With HSE06 hybrid DFT, we obtain for FeB (iron monoboride) (Cmcm) (+2.4% biaxial strain parallel to (001)) (remark: doubtful: the cells may be in different spin or electronic states, so their differences needn't come from the stated change) a lowest optical phonon frequency at Γ (imaginary shown as negative) of 116.7 cm-1.
With r2SCAN meta-GGA, we obtain for HfGeO4 (hafnium germanate) (P-421m) a lowest optical phonon frequency at Γ (imaginary shown as negative) of 94.06 cm-1.
Calculations on Mg3Zn2O5 (R-3m) with rigid-ion Morse (force field) yield a lowest optical phonon frequency at Γ (imaginary shown as negative) of 98.70 cm-1.
Calculations on AlBN2 (Pm) (+3.6% biaxial strain in the (100) plane) with rev-vdW-DF2 yield a lowest optical phonon frequency at Γ (imaginary shown as negative) of 270.4 cm-1.
With SevenNet-l3i5 (machine-learned potential), we obtain for ZrHfSi2As2 (P4mm) a lowest optical phonon frequency at Γ (imaginary shown as negative) of 87.70 cm-1.
With HSE06 hybrid DFT, we obtain for cesium potassium silver antimonide (CsKAgSb) (P21/m) a lowest optical phonon frequency at Γ (imaginary shown as negative) of 41.29 cm-1.
With DFT (PBEsol), we obtain for Mg3BN3 (magnesium boronitride) (P63/mmc) (-1% biaxial strain parallel to (0001)) a lowest optical phonon frequency at Γ (imaginary shown as negative) of 49.70 cm-1.
Calculations on YSi2TaO8 (I-4) with DFT (PBEsol) yield a lowest optical phonon frequency at Γ (imaginary shown as negative) of 166.5 cm-1, a mean high-frequency relative permittivity of 4.571, a κl,avg (300 K) of 9.743 W m⁻¹ K⁻¹, a basal-plane (⊥ c) lattice thermal conductivity at T = 300 K of 11.15 W m⁻¹ K⁻¹, a c-axis lattice thermal conductivity at 300 K of 6.924 W m⁻¹ K⁻¹ and an average lattice thermal conductivity of the isotopically pure crystal at 300 K of 9.753 W m⁻¹ K⁻¹.
With GFN1-xTB (tight binding), we obtain for 4H-Ge (P63/mmc) (-2.4% uniaxial strain along [11-20]) a lowest optical phonon frequency at Γ (imaginary shown as negative) of 40.42 cm-1.
Calculations on sodium lithium rhodium chloride (Na2LiRhCl6) (R3) with PET-OMat-S+D3(BJ) (machine-learned potential) yield a lowest optical phonon frequency at Γ (imaginary shown as negative) of 63.63 cm-1.
With PET-OMat-S (machine-learned potential), we obtain for calcium gold nitride (Ca2AuN) (R-3m) a lowest optical phonon frequency at Γ (imaginary shown as negative) of 71.29 cm-1.
With r2SCAN+D3(BJ)-ATM, we obtain for LiTaF6 (lithium hexafluorotantalate) (Fm-3m) (at the lattice parameters of LiVF6) a lowest optical phonon frequency at Γ (imaginary shown as negative) of -97.72 cm-1, a mean high-frequency relative permittivity of 2.087, an isotropically averaged refractive index n(λ → ∞) of 1.445 and a ne − no of 0.000.
With r2SCAN+D3(BJ), we obtain for strontium calcium iodide (SrCaI4) (P2/m) a lowest optical phonon frequency at Γ (imaginary shown as negative) of 37.34 cm-1.
Calculations on the Mg-Zr-Rh-In compound MgZrRhIn (F-43m) with DFT (PBEsol) yield a lowest optical phonon frequency at Γ (imaginary shown as negative) of 80.65 cm-1 and an average distance an electron travels between collisions at 300 K of 3.186 nm.
Calculations on AlGaMgSeSTe2 (P1) (+0.5% biaxial strain parallel to (010)) with r2SCAN meta-GGA yield a lowest optical phonon frequency at Γ (imaginary shown as negative) of 68.39 cm-1, a mean high-frequency relative permittivity of 6.010 and an isotropically averaged refractive index n(λ → ∞) of 2.451.
With HSE06 hybrid DFT, we obtain for calcium bismuth antimonide (Ca2BiSb2) (Immm) a lowest optical phonon frequency at Γ (imaginary shown as negative) of 53.43 cm-1.
With DFT (PBEsol), we obtain for the Nb-Ga compound NbGa (Cmcm) a lowest optical phonon frequency at Γ (imaginary shown as negative) of 95.02 cm-1.
Calculations on AuGe2SiP4 (Fmm2) with SevenNet-0 (machine-learned potential) yield a lowest optical phonon frequency at Γ (imaginary shown as negative) of 49.30 cm-1.
Calculations on NaLa2TlTe4 (P2/m) with DFT (PBEsol) yield a lowest optical phonon frequency at Γ (imaginary shown as negative) of 34.51 cm-1.
With r2SCAN meta-GGA, we obtain for LaKSTe (R3m) a lowest optical phonon frequency at Γ (imaginary shown as negative) of 89.52 cm-1, a κl,avg (300 K) of 2.254 W m⁻¹ K⁻¹, a basal-plane (⊥ c) lattice thermal conductivity at T = 300 K of 2.813 W m⁻¹ K⁻¹, a c-axis lattice thermal conductivity at 300 K of 1.134 W m⁻¹ K⁻¹ and an average lattice thermal conductivity of the isotopically pure crystal at 300 K of 2.280 W m⁻¹ K⁻¹.
With DFT (PBEsol), we obtain for RbIn2 (Imma) (on the lattice of CsIn2) a lowest optical phonon frequency at Γ (imaginary shown as negative) of 44.24 cm-1.
Calculations on thallium zirconium fluoride (Tl2ZrF6) (P-3m1) (at p = 2.5 GPa) with DFT (PBEsol) yield a lowest optical phonon frequency at Γ (imaginary shown as negative) of 44.15 cm-1, a mean high-frequency relative permittivity of 3.237, an isotropically averaged refractive index n(λ → ∞) of 1.799 and a ne − no of -0.045.
With DFT (PBEsol), we obtain for ceria (CeO2) (Fm-3m) a lowest optical phonon frequency at Γ (imaginary shown as negative) of 276.9 cm-1, a mean high-frequency relative permittivity of 7.768, an isotropically averaged refractive index n(λ → ∞) of 2.787 and a ne − no of 0.000. In the lab, it shows an electronic permittivity of 5.31 (single crystal, transmissivity and reflectivity) and a refractive index of 2.2 (cubic, at 5000 nm).
Calculations on the Ag-Y-Ga compound AgY4Ga3 (P4/mmm) with DFT (PBEsol) yield a lowest optical phonon frequency at Γ (imaginary shown as negative) of 40.95 cm-1, a basal-plane ρe-ph at 300 K of 49.32 uOhm cm, a ρph(300 K) along c of 40.58 uOhm cm, a λ of 0.259 and an average distance an electron travels between collisions at 300 K of 6.952 nm.
With r2SCAN meta-GGA, we obtain for NaCaLaBr6 (P3) a lowest optical phonon frequency at Γ (imaginary shown as negative) of 50.04 cm-1, a mean high-frequency relative permittivity of 3.817, an isotropically averaged refractive index n(λ → ∞) of 1.954 and a ne − no of 0.040.
Calculations on HgO (mercury monoxide) (P3221) (+3% biaxial strain parallel to (11-20)) with BLYP+D3(BJ) yield a lowest optical phonon frequency at Γ (imaginary shown as negative) of 33.27 cm-1.
With MACE-MPA-0 (machine-learned potential), we obtain for hafnium zirconium tantalum germanide (HfZrTa2Ge2) (I4mm) (+0.5% [110] uniaxial strain) a lowest optical phonon frequency at Γ (imaginary shown as negative) of 83.64 cm-1.
Calculations on Na2HPS4 (P1) with DFT (PBEsol) yield a lowest optical phonon frequency at Γ (imaginary shown as negative) of 52.67 cm-1, a mean high-frequency relative permittivity of 3.855 and an isotropically averaged refractive index n(λ → ∞) of 1.963.
With SevenNet-0 (machine-learned potential), we obtain for Sc3O (R-3c) a lowest optical phonon frequency at Γ (imaginary shown as negative) of 69.97 cm-1.
Calculations on the Cu-Ti compound Cu3Ti (Fm-3m) with PET-OMat-S (machine-learned potential) yield a lowest optical phonon frequency at Γ (imaginary shown as negative) of 149.7 cm-1.
Calculations on BaGaAlSe4 (P4/nbm) (-0.75% biaxial strain in the (001) plane) with MACE-MPA-0 (machine-learned potential) yield a lowest optical phonon frequency at Γ (imaginary shown as negative) of 35.92 cm-1.
Calculations on FeSi (Pm-3m) (+1% biaxial strain in the (110) plane) with HSE12s yield a lowest optical phonon frequency at Γ (imaginary shown as negative) of 296.5 cm-1.